DFT-HSE06 predicts that B6ClNa3O10 [No. 19] has a computed min. direct gap of 6.77 eV and a computed electronic band gap E_g with SOC included of 6.77 eV.

DFT-HSE06 predicts that takedaite (B2Ca3O6) has a computed min. direct gap of 6.77 eV and a computed electronic band gap E_g with SOC included of 6.75 eV.

DFT-HSE06 gives Cl4Cs2I2Nb [No. 139] a computed min. direct gap of 1.37 eV.

DFT-HSE06 predicts that BaLaNiS3 [No. 63] has a computed min. direct gap of 1.72 eV.

DFT-HSE06 gives Be2Br8KNp [No. 148] a computed min. direct gap of 3.78 eV.

DFT-HSE06 predicts that LiTlCaF6 [P42nm] has a computed min. direct gap of 5.75 eV, a computed electronic band gap E_g with SOC included of 5.58 eV and a computed SOC-corrected minimum direct gap of 5.73 eV.

DFT-HSE06 gives C6H4F2 [No. 14] a computed min. direct gap of 5.46 eV and a computed electronic band gap E_g with SOC included of 5.46 eV.

DFT-HSE06 gives Sb3AsS6 [P21/m] a computed min. direct gap of 0.97 eV, a computed electronic band gap E_g with SOC included of 0.82 eV and a computed SOC-corrected minimum direct gap of 0.95 eV.

DFT-HSE06 predicts that BaNdInO4 [P21/c] (remark: 4f levels left out) has a computed min. direct gap of 4.25 eV.

r2SCAN+rVV10 predicts that C4H9Cl2N3Pt [No. 15] has a computed min. direct gap of 3.20 eV and a computed electronic band gap E_g with SOC included of 2.99 eV.

DFT-HSE06 gives L21 Fe2SiTi a computed min. direct gap of 2.10 eV and a computed electronic band gap E_g with SOC included of 1.91 eV. Measurements on Fe2SiTi (full Heusler L2_1, Fm-3m) find a band gap of 0.4 eV (film, 300 K, optical absorption).

DFT-HSE06 predicts that Al3Fe [No. 136] has a computed min. direct gap of 1.40 eV and a computed electronic band gap E_g with SOC included of 0.66 eV.

DFT-HSE06 gives AsCdLiS4 [No. 82] a computed min. direct gap of 3.45 eV and a computed electronic band gap E_g with SOC included of 3.22 eV.

DFT-HSE06 gives F8Na3Ta [No. 15] a computed min. direct gap of 7.30 eV, a computed electronic band gap E_g with SOC included of 7.25 eV and a computed SOC-corrected minimum direct gap of 7.29 eV.

DFT-HSE06 gives CaCl3H4N [No. 26] a computed min. direct gap of 6.44 eV and a computed electronic band gap E_g with SOC included of 6.43 eV.

DFT-HSE06 predicts that C19H13N3 [No. 2] has a computed min. direct gap of 3.68 eV and a computed electronic band gap E_g with SOC included of 3.63 eV.